DFT (PBE) gives the H$_{3}$CO-Si(O)(O)-O-Si-Br dimer configuration at ε = +1% a strain and steric energy of 0.43 eV per dimer.
DFT (PBE) predicts that the Zr$_{3}$Si$_{5}$–Si junction (B fraction 1/3 in atomic layer 2, doping density N = 2.5 × 10²⁰ cm⁻³) has a W$_{sep}$ of 2.75 J/m².
r2SCAN+rVV10 predicts that a (101) slab of RuThSi$_{3}$ [I4mm] has a surface energy of 1.93 J/m².
r2SCAN meta-GGA predicts that Al2O3: α-Al2O3 with 1 Hf and 1 Mg added, and 3 Al removed, in charge state −1, structure 934268 has a ΔE vs. initial structure of -0.25 eV.
r2SCAN meta-GGA predicts that scandium aluminate (ScAlO$_{3}$) [P6$_{3}$cm] has an E$_{form}$ of -3.57 eV/atom.
r2SCAN meta-GGA gives the (100) surface of CeS [Fm-3m] a surface energy of 0.76 J/m².
r2SCAN meta-GGA gives CrV [Pm$\bar{3}$m] a ρ of 6.70 g/cm³, an energy relative to the most stable decomposition products of 29 meV per atom, an E$_{coh}$ per atom of 4.05 eV/atom and a density of states at the Fermi energy of 0.96 per eV per atom.
r2SCAN meta-GGA gives Al$_{7}$CuTh$_{4}$ [P$\bar{6}$m2] a total magnetic moment per atom of 0.00 μB/atom.
RPBE with the computational hydrogen electrode gives a surface layer of Rh$_{3}$Ru on the (0001) face of ruthenium an overpotential for O₂ reduction of 1.35 V and a HER overpotential of 0.21 V.
HSE06 hybrid DFT gives Sn$_{2}$MgO$_{5}$ [Cmcm] a calculated bandgap energy of 3.65 eV.
r2SCAN+rVV10 gives B3 aluminum antimonide a cell volume per atom of 29.2 Å³ per atom. As measured, it has a volume of 28.86 Å³/atom (diffraction).
PBEsol against the same mixture predicts that Sc$_{4}$Ra$_{5}$O$_{11}$ [Cc] (compare: mixture) has an energy above the competing phase assemblage at the GGA-PBEsol level of 38 meV per atom.